Calculated properties

| formula | space group | system | functional | remark | result | expt. |
|---|---|---|---|---|---|---|
| Ag₃Na₃Sb₂ | R3̄m, no. 166 | - | hybrid DFT (HSE06) | - | calculated minimum direct band gap 1.078 eV | - |
| C | Fd-3m | - | DD-r2SCANH | - | calculated minimum direct band gap 7.241 eV | smallest direct gap 7.3 eV (diamond, Γ25'v to Γ15c) |
| InRbS₄Y₂ | P6̄m2, no. 187 | +2% (112̄0) biaxial strain | hybrid DFT (HSE06) | - | calculated minimum direct band gap 3.055 eV | - |
| ferroelectric LiNbO3 | R3c | - | DD-r2SCANH | - | calculated minimum direct band gap 5.788 eV | smallest direct gap 4.12 eV (optical absorption) |
| Cd2Mg4SOTe4 | C2 | - | AK13 | - | calculated minimum direct band gap 2.325 eV | - |
| C₅GeSi₄ | Imm2, no. 44 | - | AK13 | - | calculated minimum direct band gap 2.152 eV | - |
| BeBrCl₃Cu₂ | Cm, no. 8 | -2.4% biaxial (010) strain at constant perpendicular cell length | hybrid DFT (HSE06) | - | calculated minimum direct band gap 3.940 eV; energy difference ΔE with respect to the unstrained lattice 5.596 meV per atom; direction-averaged in-plane stress σip (positive for tension) -1.753 GPa | - |
| AuLa₂LiO₂Te₂ | P4̄m2, no. 115 | - | hybrid DFT (HSE06) | - | calculated minimum direct band gap 2.201 eV | - |
| MgSn2Se3 | P-3m1 | - | hybrid DFT (HSE06) | - | calculated minimum direct band gap 0.322 eV | - |
| Ag₂BGaS₄ | I4̄, no. 82 | - | hybrid DFT (HSE06) | - | calculated minimum direct band gap 2.944 eV | - |
| BaHN | Pnma, no. 62 | - | revM06 | - | calculated minimum direct band gap 3.908 eV | - |
| CdMgO₃Zn | P6₃mc, no. 186 | - | N12-SX | - | calculated minimum direct band gap 2.199 eV | - |
| AgCl₃Mg | P3̄1m, no. 162 | - | optB88-vdW | - | calculated minimum direct band gap 3.170 eV | - |
| Ag₂GeTe₄Zn | I4̄, no. 82 | - | hybrid DFT (HSE06) | - | calculated minimum direct band gap 0.920 eV | - |
| CdB2TiO6 | R-3 | - | hybrid DFT (HSE06) | - | calculated minimum direct band gap 4.657 eV; hole effective mass mh* harmonically averaged over directions 1.100 m0; G_VRH 67.65 GPa; Hill Young's modulus EH 176.6 GPa; c11 332.9 GPa; c12 118.0 GPa | - |
| CdAlAsSe | R3m | -2% biaxial strain in the (0001) plane | hybrid DFT (HSE06) | - | calculated minimum direct band gap 1.949 eV | - |
| orthorhombic lanthanum gallate | Pnma, no. 62 | -0.75% (001) biaxial strain | HISS | - | calculated minimum direct band gap 6.406 eV | unstrained LaGaO3 (Pnma): band gap 4.4 eV |
| Rb2CdGeSe4 | I-42m | on the lattice of K2CdGeSe4 | MGGAC | - | calculated minimum direct band gap 2.927 eV | - |
| AgKO₂ | C2/c, no. 15 | - | HSEsol+SOC | - | calculated minimum direct band gap 3.375 eV | - |
| Cs₂MgSiTe₄ | I4̄2m, no. 121 | - | DFT (r2SCAN) | - | calculated minimum direct band gap 2.038 eV | - |
| BeCdSSe | P4̄m2, no. 115 | - | evGW0@r2SCAN | - | calculated minimum direct band gap 3.119 eV | - |
| C₂HfSi | Cm, no. 8 | in the unit cell of TiSiC₂ | DFT (r2SCAN) | doubtful: a control may not isolate what it is meant to, or may not be quite as described | calculated minimum direct band gap 1.005 eV | - |
| CdY2O4 | Cmcm | - | r2SCAN+D3(BJ) | - | calculated minimum direct band gap 3.486 eV | - |
| B-niobium pentoxide | C2/c, no. 15 | - | vdW-DF3-opt1 | - | calculated minimum direct band gap 2.755 eV | Nb2O5 (orthorhombic, Pbam): band gap 3.5 eV |